Calculated properties

## Be₂Hg₂ZnS₅ (space group I-4m2), ε_[110] = -2.4%, uniaxial
HSE results
calculated Eg^dir: 2.019 eV

## rock-salt KF, +0.8% biaxial strain parallel to (111)
r²SCAN results
calculated Eg: 6.86 eV
experiment: unstrained KF (Fm-3m): band gap 10.8 eV